{"formula": "ScTe", "sg": "P63/mmc", "xc": "DFT (r2SCAN)", "lattice constant a [angstrom]": 4.130, "lattice constant c [angstrom]": 13.76, "experiment": "a = 4.097, c = 13.602 Å (293 K, diffraction)"}
{"formula": "LaAgCuZn3", "sg": "P-6m2", "xc": "DFT (r2SCAN)", "lattice constant a [angstrom]": 5.375, "lattice constant c [angstrom]": 4.330}
{"formula": "Ta2Mo2Se5Te3", "sg": "P1", "xc": "r²SCAN+rVV10", "lattice constant a [angstrom]": 3.475, "b [angstrom]": 6.021, "lattice constant c [angstrom]": 13.86}
{"formula": "Hf2TaS3Te3", "case": "two-dimensional crystal", "xc": "DFT (r2SCAN)", "lattice constant a [angstrom]": 3.702, "b [angstrom]": 19.23, "distance between the outermost atomic planes [angstrom]": 3.851}
{"formula": "SnSb3Te6", "case": "two-dimensional crystal", "xc": "DFT (r2SCAN)", "lattice constant a [angstrom]": 4.258, "b [angstrom]": 7.443, "distance between the outermost atomic planes [angstrom]": 7.395}
{"formula": "La5Ag2Sn", "sg": "I4/mcm", "case": "Lu-for-La substitution (12-fold site), 1 in 20", "xc": "DFT (r2SCAN)", "lattice constant a [angstrom]": 8.528, "lattice constant c [angstrom]": 13.66, "average distance from the dopant site to its 12 nearest neighbors [angstrom]": 3.530, "relative change in volume per atom [%]": -0.871}
{"formula": "AgCuNiSn", "sg": "Ama2", "xc": "DFT (r2SCAN)", "lattice constant a [angstrom]": 4.357, "b [angstrom]": 8.952, "lattice constant c [angstrom]": 6.174, "calculated density [g/cm^3]": 9.620, "⟨dNN⟩ [angstrom]": 2.593, "shortest interatomic distance d_min [angstrom]": 2.576}
{"formula": "YMn2B2", "sg": "I4/mmm", "case": "Al-for-B substitution, 1 in 10", "xc": "DFT (r2SCAN)", "lattice constant a [angstrom]": 3.647, "lattice constant c [angstrom]": 10.03, "average distance from the dopant site to its 4 nearest neighbors [angstrom]": 2.386, "relative change in volume per atom [%]": 3.855}
{"formula": "Cd3Zn4S3Te4", "sg": "R3m", "case": "Bi-for-Te substitution (next to 1 Cd and 3 Zn), 1 in 12", "xc": "DFT (r2SCAN)", "lattice constant a [angstrom]": 4.220, "lattice constant c [angstrom]": 74.04, "average distance from the dopant site to its 4 nearest neighbors [angstrom]": 2.687, "relative change in volume per atom [%]": 0.074}
{"formula": "fluorite-type uranium dinitride", "xc": "DFT (r2SCAN)", "lattice constant a [angstrom]": 5.264, "calculated density [g/cm^3]": 12.12, "⟨dNN⟩ [angstrom]": 2.279, "average distance between U and its 8 nearest neighbours [angstrom]": 2.279, "experiment": "a = 5.301 Å (CaF2 type), density 11.73 g/cm³ (face-centred cubic)"}
{"formula": "Hg3Zn2Te5", "sg": "C2", "case": "Cd-for-Hg substitution (site 2 of 2), 1 in 9", "xc": "DFT (r2SCAN)", "lattice constant a [angstrom]": 14.21, "b [angstrom]": 6.390, "lattice constant c [angstrom]": 10.05, "average distance from the dopant site to its 4 nearest neighbors [angstrom]": 2.833, "relative change in volume per atom [%]": -0.005}
{"formula": "1T-zirconium(IV) telluride", "xc": "r²SCAN+rVV10", "lattice constant a [angstrom]": 3.981, "lattice constant c [angstrom]": 6.740, "experiment": "a = 3.95, c = 6.63 Å (octahedral coordination)"}